Computed values

Experiment gives Cu2CdGeTe4 (I-42m) a = 6.127 Å (tetragonal, X-ray diffraction). Calculations on tetragonal Cu2CdGeTe4 (I-42m, No. 121) with r2SCAN yield a unit-cell edge length a of 6.180 angstrom and a unit-cell parameter c of 12.00 angstrom.

With r2SCAN, we obtain for tetragonal ScRhPtSn (I-4m2, No. 119) a unit-cell edge length a of 4.208 angstrom and a unit-cell parameter c of 7.616 angstrom.

Calculations on rhombohedral Ti5RuAlC3 (R3m, No. 160) with r2SCAN yield a unit-cell edge length a of 3.040 angstrom and a unit-cell parameter c of 47.30 angstrom.

Calculations on K substituting for Rb (8-fold site) in Rb3MgH5 (I4/mcm) (1 in 12) with HSE06 yield a unit-cell edge length a of 7.901 angstrom, a unit-cell parameter c of 12.30 angstrom, a doped-site bond distance d_avg, averaged over the 8 nearest neighbours of 2.978 angstrom and a change in average atomic volume of -1.104 %.

Calculations on tetragonal Ba2Au4Ga3Sn (P-4m2, No. 115) with r2SCAN yield a unit-cell edge length a of 4.744 angstrom and a unit-cell parameter c of 10.54 angstrom.

Experiment gives HCoO2 (R-3m) a = 2.85, c = 13.18 Å (3-layer polytype, powder XRD). Calculations on rhombohedral HCoO2 (R-3m, No. 166) with r2SCAN yield a unit-cell edge length a of 2.848 angstrom and a unit-cell parameter c of 12.92 angstrom.

Calculations on monoclinic ordered K1.5Na0.5AgAs (Pm, No. 6) with r2SCAN yield a unit-cell edge length a of 6.216 angstrom, a b-axis length of 5.875 angstrom and a unit-cell parameter c of 6.333 angstrom.

With r2SCAN, we obtain for Y2Cu3Si (Fmmm) a unit-cell edge length a of 7.292 angstrom, a b-axis length of 8.384 angstrom and a unit-cell parameter c of 14.45 angstrom.

Calculations on tetragonal La2NTe (P4/nmm, No. 129) with r2SCAN yield a unit-cell edge length a of 4.749 angstrom, a unit-cell parameter c of 9.467 angstrom, a density ρ of 6.524 g cm⁻³, an average nearest-neighbour interatomic distance of 2.604 angstrom and a minimum distance between any two atoms of 2.259 angstrom.

With r2SCAN, we obtain for Ag substituting for Rh (next to 4 Ir and 8 Rh) in IrRh6Zn (P4/mmm) (1 in 24) a unit-cell edge length a of 3.814 angstrom, a unit-cell parameter c of 7.604 angstrom, a doped-site bond distance d_avg, averaged over the 12 nearest neighbours of 2.716 angstrom and a change in average atomic volume of 0.545 %.

With PBEsol, we obtain for Y3Co2Zn (P4/mmm) a unit-cell edge length a of 3.338 angstrom, a unit-cell parameter c of 10.30 angstrom, a density ρ of 6.506 g cm⁻³, an average nearest-neighbour interatomic distance of 2.879 angstrom and a minimum distance between any two atoms of 2.837 angstrom.

Calculations on Sn substituting for Mg (13-fold site) in Mg4CuIn (C2/c) (1 in 16) with r2SCAN yield a unit-cell edge length a of 8.094 angstrom, a b-axis length of 12.30 angstrom, a unit-cell parameter c of 5.329 angstrom, a doped-site bond distance d_avg, averaged over the 13 nearest neighbours of 3.189 angstrom and a change in average atomic volume of 0.648 %.

Calculations on the point defect Ta_Pt in L12 CoPt3 (1 of 24 replaced) with r2SCAN yield a unit-cell edge length a of 3.876 angstrom, a doped-site bond distance d_avg, averaged over the 12 nearest neighbours of 2.727 angstrom and a change in average atomic volume of 0.438 %.

With PBEsol, we obtain for the point defect Pd_Cu (next to 3 Co, 6 Cu and 3 Ru) in trigonal Ru3Co7Cu4 (P3m1, No. 156) (doped with 8.33% palladium) a unit-cell edge length a of 2.563 angstrom, a unit-cell parameter c of 28.48 angstrom, a doped-site bond distance d_avg, averaged over the 12 nearest neighbours of 2.601 angstrom and a change in average atomic volume of 0.698 %.

With HSE06, we obtain for the point defect H_O (5-fold site) in orthorhombic Ca2ZrO4 (Pbam, No. 55) (1 of 16 replaced) a unit-cell edge length a of 5.716 angstrom, a b-axis length of 9.822 angstrom, a unit-cell parameter c of 3.303 angstrom, a ⟨d_NN⟩ at the dopant site of 2.129 angstrom and a change in average atomic volume of 0.141 %.

Calculations on the point defect Cd_Zn (site 1 of 4) in monoclinic ordered Mg0.125Zn0.875O (C2/m, No. 12) (1 of 21 replaced) with r2SCAN yield a unit-cell edge length a of 10.04 angstrom, a b-axis length of 3.029 angstrom, a unit-cell parameter c of 10.50 angstrom, a doped-site bond distance d_avg, averaged over the 6 nearest neighbours of 2.255 angstrom and a change in average atomic volume of 1.590 %.

With r2SCAN, we obtain for the point defect P_Be in zinc-blende BeSe (1 of 27 replaced) a unit-cell edge length a of 5.195 angstrom, a doped-site bond distance d_avg, averaged over the 4 nearest neighbours of 2.524 angstrom and a change in average atomic volume of 1.952 %.

Calculations on monoclinic Hf3Ta4NbC8 (P2/m, No. 10) with r2SCAN yield a unit-cell edge length a of 6.408 angstrom, a b-axis length of 3.198 angstrom and a unit-cell parameter c of 9.046 angstrom.

With HSE06, we obtain for monoclinic Cu2CdGeSTe3 (Cm, No. 8) a unit-cell edge length a of 8.495 angstrom, a b-axis length of 8.566 angstrom, a unit-cell parameter c of 7.134 angstrom, a density ρ of 5.704 g cm⁻³, an average nearest-neighbour interatomic distance of 2.450 angstrom and an average distance from Cu to its 4 nearest neighbors of 2.535 angstrom.

Calculations on orthorhombic TiPSe (Immm, No. 71) with r2SCAN yield a unit-cell edge length a of 3.401 angstrom, a b-axis length of 4.852 angstrom, a unit-cell parameter c of 12.11 angstrom, a density ρ of 5.247 g cm⁻³, an average nearest-neighbour interatomic distance of 2.504 angstrom and a minimum distance between any two atoms of 2.292 angstrom.

With r2SCAN, we obtain for the point defect Cu_Rh (site 1 of 2) in cubic Ti6Rh7Al16 (Fm-3m, No. 225) (1 of 7 replaced) a unit-cell edge length a of 12.03 angstrom, a doped-site bond distance d_avg, averaged over the 8 nearest neighbours of 2.501 angstrom and a change in average atomic volume of -0.295 %.

Calculations on a sheet of LiAlP2S6 with PBEsol yield a unit-cell edge length a of 6.751 angstrom, a b-axis length of 10.28 angstrom and an out-of-plane distance between the outermost atoms of 2.989 angstrom.

With r2SCAN, we obtain for S substituting for I in Ba4N2HI (R-3m) (1 in 4) a unit-cell edge length a of 4.145 angstrom, a unit-cell parameter c of 44.15 angstrom, a doped-site bond distance d_avg, averaged over the 6 nearest neighbours of 3.358 angstrom and a change in average atomic volume of -1.923 %.

With r2SCAN, we obtain for the point defect In_Ag in orthorhombic Ti3AgCu4 (Pmm2, No. 25) (1 of 4 replaced) a unit-cell edge length a of 2.659 angstrom, a b-axis length of 9.012 angstrom, a unit-cell parameter c of 4.753 angstrom, a doped-site bond distance d_avg, averaged over the 12 nearest neighbours of 2.774 angstrom and a change in average atomic volume of 1.027 %.